Calculated properties

SCAN gives WGeSi (space group I4mm) (-3% biaxial strain in the (001) plane) a density of electronic states g(E) within roughly 0.2 eV on either side of the Fermi level of 0.144 states/eV per atom.
LDA gives SnSSe (space group P63mc) (+1.6% biaxial strain in the (0001) plane) a total energy per atom referenced to zero strain of 4.908 meV atom⁻¹ and a mean in-plane stress σ∥ (positive = tensile) of 2.090 GPa.
LDA gives Ga₂PSb (space group P3m1) (under 3 GPa pressure) a cell volume per atom of 22.6 A^3/atom.
PBE gives Y₃O₄Cl (space group P4/mmm) (remark: doubtful: it includes the strain energy of another functional's geometry) a formation energy from the elements of -3.26 eV atom⁻¹.
MACE-MPA-0 (machine-learned potential) predicts that Ag2Na2Cl3Br (space group Pmm2) has a lowest zone-centre optic mode frequency (negative when imaginary) of 18.96 cm⁻¹.
SCAN predicts that MnFeNi₂ (space group Pmm2) (-3.6% [100] uniaxial strain, lateral dimensions fixed) (remark: doubtful: the result may owe much to the strain of another method's geometry) has a magnetic moment per atom of 1.70 μB/atom.
PET-OMAD-S (machine-learned potential) predicts that HfNb₄N₅ (space group I4/m) has a formation energy from the elements of -1.38 eV atom⁻¹.
MACE-MPA-0 (machine-learned potential) predicts that GeSiCSn (space group P3m1) has a formation energy from the elements of 0.36 eV atom⁻¹.
MACE-MPA-0 (machine-learned potential) gives Mo₂NbCN₂ (space group Pm) an incompressibility of 243 GPa.
PBEsol predicts that LiCaAgAl (space group F4̄3m) (under 5 GPa pressure) has a cell volume per atom of 17.7 A^3/atom.
r²SCAN gives NbNiAl₂ (space group I4/mmm) (remark: without LO-TO splitting) a highest-frequency Γ mode without LO–TO splitting of 345 cm⁻¹.
HSE06@PBE predicts that InGa₃O₆ (space group Cm) ((001) in-plane biaxial strain of +4.5%) has a calculated minimum direct band gap of 2.578 eV. In the lab, In0.5Ga1.5O3 (alloy, monoclinic beta-Ga2O3 type (dominant), C2/m) shows a band gap of 4.55 eV (film).
PBEsol gives BaTi2O5 (space group C2) (-3.6% biaxial strain in the (100) plane, other dimensions held) a mean nearest-neighbour distance of 1.937 angstrom, a minimum first-shell distance around Ti of 1.721 angstrom and a longest center-to-vertex distance in the Ti coordination polyhedron of 2.127 angstrom.
PBEsol predicts that Mn₂SeTe (space group R3m) (non-spin-polarized) has a calculated E_gap of 0.00 eV. As measured, Mn2SeTe (alloy, P63mc) has a band gap of 2.7 eV (film, UV-visible optical transmission).
PET-MAD-S 1.6 (machine-learned potential) predicts that TaNbCN (space group R3m) has a formation energy from the elements of -0.98 eV atom⁻¹.
PBE predicts that PbCd₂Se₃ (space group Imm2) (remark: doubtful) has a directionally averaged hole effective mass (harmonic mean) of 1.194 m₀.